Computed values

Crystal, Space group, Functional, Remark, Formation energy [eV/atom], experiment
BiSbTe2, P3m1, PET-MAD-S 1.6 (machine-learned potential), doubtful: it includes the strain energy of another functional's geometry, -0.15, -
W2CoNi, Pmmm, GGA-PBE, -, 0.05, -
monoclinic ordered TiTa0.5Nb0.5W2, "P2/m, No. 10", SCAN, doubtful: it includes the strain energy of another functional's geometry, -0.02, -
fluorite-type ZrH2, -, GGA-PBEsol, -, -0.66, "ZrH2 (I4/mmm): formation enthalpy -166.1 kJ/mol (298 K, solution calorimetry in HF)"
orthorhombic Na3Cl2Br, "Immm, No. 71", WC, -, -1.87, -
tetragonal lead strontium hafnium oxide PbSrHf2O6, "I-42m, No. 121", revPBE, doubtful: it includes the strain energy of another functional's geometry, -2.90, -
tetragonal strontium magnesium tin oxide Sr2MgSn2O7, "P-42_1m, No. 113", r²SCAN, -, -2.38, -
orthorhombic Pr2RhNi2Ga9 intermetallic, "Cmcm, No. 63", GGA-PBE, -, -0.56, -